First-principles data

Sc2Mg3Al3 (P-6m2) by DFT-r2SCAN → unscreened plasma frequency 3.96 eV, root mean square (RMS) electron velocity on the Fermi surface 4.52 ×10⁵ m/s, ρλ 16.3 ×10⁻¹⁶ Ω m², ħω_p,min 3.85 eV, max. plasma freq. 4.17 eV, resistivity scaling figure of merit ρλ for the best axis 12.7 ×10⁻¹⁶ Ω m²
rubidium thallium copper selenide (RbTlCu2Se2) (No. 63) by r2SCAN+rVV10 → EFG tensor eigenvalue V_zz for Rb 2.80 ×10²¹ V/m², EFG asymmetry parameter η at the Rb site 0.53, magnitude of C_Q(Rb) 9.03 MHz, Rb NQR frequency ν_NQR (highest line) 4.72 MHz, EFG tensor eigenvalue V_zz for Tl 10.1 ×10²¹ V/m², EFG asymmetry parameter η at the Tl site 0.83
V3NiRu4 intermetallic (No. 139) by DFT-r2SCAN → unscreened plasma frequency 3.80 eV, root mean square (RMS) electron velocity on the Fermi surface 3.15 ×10⁵ m/s, ρλ 13.2 ×10⁻¹⁶ Ω m², ħω_p,min 3.67 eV, max. plasma freq. 3.86 eV, resistivity scaling figure of merit ρλ for the best axis 12.6 ×10⁻¹⁶ Ω m²
cesium mercury plutonium chloride (CsHg2PuCl8) (No. 2) by r2SCAN+rVV10 shifted to the HSE06 gap → photon energy hν at the 1 per micron onset of direct absorption 3.10 eV, computed absorption onset energy minus bandgap 0.27 eV, photon energy hν at the 10 per micron onset of direct absorption 5.41 eV, coefficient of direct absorption for 589 nm light 0.00 per μm, photovoltaic efficiency limit of a 0.5 μm film from direct optical transitions 3.0 %
actinium silver indium fluoride (AcAg2InF8) (No. 10) by DFT-r2SCAN → number of electrons in occupied 6d states per Ac atom 0.8, centroid of the occupied Ac 6d PDOS (E_VBM = 0) -4.54 eV, number of electrons in occupied 5f states per Ac atom 0.4, centroid of the occupied Ac 5f PDOS (E_VBM = 0) -4.01 eV, number of electrons in occupied 2p states per F atom 5.5, centroid of the occupied F 2p PDOS (E_VBM = 0) -3.83 eV
lead neptunium oxide (Pb2NpO5) (No. 71) by DFT-r2SCAN → density of states effective mass for electrons 12 m_0, 300 K effective density of conduction-band states N_C 1.1e+21 per cm³, CB1–CB2 separation within the CBM spin channel 0.00 eV, hole DOS mass m_dh 24 m_0, N_V (300 K) 2.9e+21 per cm³, energy offset ΔE to the next same-spin valence band 0.08 eV
chromium gold gallium carbide (Cr4AuGaC2) (No. 187) by DFT-r2SCAN → m(Au) 0.08 μB, m(Ga) 0.09 μB
K2PdAs2Se6 (P-3) by r2SCAN + SOC → valence-band spin splitting Δ_v 0.00 meV, valence-band linear Rashba/Dresselhaus spin-splitting coefficient 0.00 eV Å, spin splitting of the conduction band 0.00 meV, conduction-band spin-splitting constant α 0.00 eV Å
IrCu6Zn10 intermetallic (No. 162) by DFT-r2SCAN → unscreened plasma frequency 5.46 eV, root mean square (RMS) electron velocity on the Fermi surface 6.97 ×10⁵ m/s, ρλ 12.1 ×10⁻¹⁶ Ω m², ħω_p,min 5.18 eV, max. plasma freq. 5.98 eV, resistivity scaling figure of merit ρλ for the best axis 10.1 ×10⁻¹⁶ Ω m²
platinum dioxide (No. 186) by r2SCAN+rVV10 → incompressibility 97 GPa; vs measured: PtO2 (Pa-3): bulk modulus 314 GPa
NiRu3Ir12 intermetallic (No. 123) by DFT-r2SCAN → Ni-site μ_spin magnitude (incl. SOC) 0.56 μB
Sr2Pb intermetallic (No. 62) by DFT-r2SCAN → energy above the convex hull 0.0 meV/atom, E_coh 2.85 eV/atom, density 5.41 g/cm³, heat of formation with spin-orbit effects included -0.734 eV/atom